Sc2ZnO4 (space group R3m) was studied in HSE06+BSE, where its exciton binding energy (lowest direct state) equals 0.386 eV, its energy of the first bright exciton equals 4.344 eV and its refractive index n at 589 nm with electron-hole interaction equals 2.105.
Measurements on MoO2 (monoclinic, P21/c) find a highest zone-centre phonon of 740 cm⁻¹ (film, Raman spectroscopy). rutile molybdenum dioxide (space group P42/mnm) (sheared by +1.2% between the [110] and [001] axes) was studied in PBEsol (remark: without LO-TO splitting), where its maximum zone-center phonon frequency (no LO-TO splitting) equals 618 cm-1.
ordered Cs0.5Rb0.5Cd0.5Zn0.5F3 (space group F-43m) was studied in GAM, where its modulus of rigidity (Hill average) equals 28.02 GPa, its modulus of elasticity (Hill average) equals 72.81 GPa, its highest Γ-point phonon frequency of the simulation cell equals 440.3 cm-1, its mixing energy relative to Rb2CdZnF6 and Cs2CdZnF6 in the Fm-3m structure equals 2.577 meV atom⁻¹, its Hill-averaged Poisson ratio equals 0.299 and its longitudinal wave speed cL in a polycrystal equals 4.431 km/s.
ordered Ba0.5Sr0.5LaAu2Sn2 (space group C2/m) was studied in PBEsol, where its heat of formation equals -0.80 eV atom⁻¹.
Within PBEsol, InB3N4 (space group P-43m) is found to have a low-frequency dielectric constant of 13.2.
Ti6BP2 (space group P-62m) was studied in PBEsol, where its compression modulus equals 175 GPa.
Within r2SCAN, Ba2LaTaO6 (space group C2/m) is found to have a calculated direct gap Eg,dir of 4.237 eV.
In experiments on CdGa2O4 (Fd-3m), the formation enthalpy is -324.1 kcal/mol (298 K). Within PBEsol, CdGa2O4 (space group P-42m) is found to have a heat of formation of -1.62 eV atom⁻¹.
Within AM05, ordered Cs0.6Li0.4I (space group Imm2) (remark: doubtful: it relaxed to a cell whose proportions differ from the given one's by over 8%) is found to have a directionally averaged hole effective mass (harmonic mean) of 0.975 m_0.
When ZnO (P63mc) is measured, the band gap is 3.4 eV. B1 zinc oxide was studied in rVV10, where its calculated energy band gap equals 0.63 eV.
ordered Ga0.6Al0.4P0.8Sb0.2 (space group R3m) was studied in GFN1-xTB (tight binding), where its compression modulus equals 67 GPa.
Within B3LYP, Mg4HgZnTe6 (space group P3m1) is found to have a lowest optical-branch frequency at the BZ center (negative for an imaginary mode) of 19.98 cm-1.
MgInZr8Au2 (space group I4/mmm) was studied in MACE-MPA-0 (machine-learned potential), where its compression modulus equals 91 GPa.
Ni6BiSb (space group Cmmm) was studied in r2SCAN, where its heat of formation equals 0.09 eV atom⁻¹.
BaMgZrSe4 (space group P4/nbm) (+2.4% isotropic strain within the (001) plane) was studied in r2SCAN, where its strain component in the direction normal to (001) equals -0.742 %.
Rb2HfCl4Br2 (space group I4/m) was studied in r2SCAN, where its calculated direct gap Eg,dir equals 4.169 eV.